According to r2SCAN+D3(BJ), Bi substituting for Hf (5-fold site) in Hf3S4Te2 (space group C2/m) (1 in 9) has a unit-cell parameter a of 14.96 Å, a cell parameter along the b axis of 3.742 Å, a cell length c of 9.055 Å, a ⟨d⟩ from the doped site to its 5 NNs of 2.761 Å and a change in average atomic volume of 1.949 %.
At the r2SCAN+D3(BJ) level, S_Se in GaPSe4 (space group No. 112) (1 in 32) shows a unit-cell parameter a of 6.090 Å, a cell length c of 8.893 Å, a ⟨d⟩ from the doped site to its 2 NNs of 2.187 Å and a change in average atomic volume of -0.302 %.
At the r2SCAN meta-GGA level, CdHg4S2Se3 (space group No. 119) shows a unit-cell parameter a of 4.302 Å, a cell length c of 30.34 Å, a crystal density of 7.191 g/cm^3, a mean NN distance of 2.622 Å and a mean nearest-neighbour (NN) distance of cadmium for a coordination number of 4 of 2.562 Å.
At the r2SCAN meta-GGA level, TiNbSi (space group P-62m) shows a unit-cell parameter a of 6.800 Å, a cell length c of 3.560 Å, a crystal density of 5.901 g/cm^3, a mean NN distance of 2.579 Å and a shortest interatomic contact of 2.476 Å.
At the DFT (PBEsol) level, RbSb2 (space group No. 12) shows a unit-cell parameter a of 13.87 Å, a cell parameter along the b axis of 4.170 Å, a cell length c of 8.476 Å, a crystal density of 4.600 g/cm^3, a mean NN distance of 3.150 Å and a conventional-cell β of 104.3 deg. Experimentally, RbSb2 (C2/m) has a = 14.03, b = 4.14, c = 8.557 Å (single crystal, single-crystal X-ray diffraction, on the paper's own axes).
According to DFT (PBEsol), BaCu4As2 (space group No. 166) has a unit-cell parameter a of 4.165 Å and a cell length c of 24.50 Å. Measurements on it find a = 4.234, c = 24.475 Å (diffraction).
According to r2SCAN meta-GGA, Sn_Mg (next to 4 Mg and 4 Zr) in Mg2ZrRh (space group No. 216) (1 in 16) has a unit-cell parameter a of 6.617 Å, a ⟨d⟩ from the doped site to its 8 NNs of 2.899 Å and a change in average atomic volume of 0.378 %.
At the r2SCAN meta-GGA level, Ge2Si (space group No. 25) shows a unit-cell parameter a of 3.955 Å, a cell parameter along the b axis of 3.956 Å and a cell length c of 16.73 Å.
According to r2SCAN meta-GGA, Ru2CoNi2Al5 (space group No. 123) has a unit-cell parameter a of 2.947 Å and a cell length c of 14.22 Å.
According to r2SCAN+D3(BJ), As_Se (6-fold site) in Sb2Se2Te (space group No. 160) (1 in 14) has a unit-cell parameter a of 4.098 Å, a cell length c of 29.50 Å, a ⟨d⟩ from the doped site to its 6 NNs of 2.907 Å and a change in average atomic volume of -0.884 %.
At the r2SCAN+D3(BJ) level, SnPtS3Te (space group No. 8) shows a unit-cell parameter a of 24.93 Å, a cell parameter along the b axis of 3.691 Å and a cell length c of 6.393 Å.
At the r2SCAN meta-GGA level, Cd_Ga (site 3 of 6) in Ga3N2As (space group No. 156) (1 in 18) shows a unit-cell parameter a of 3.441 Å, a cell length c of 17.37 Å, a ⟨d⟩ from the doped site to its 4 NNs of 2.289 Å and a change in average atomic volume of 1.253 %.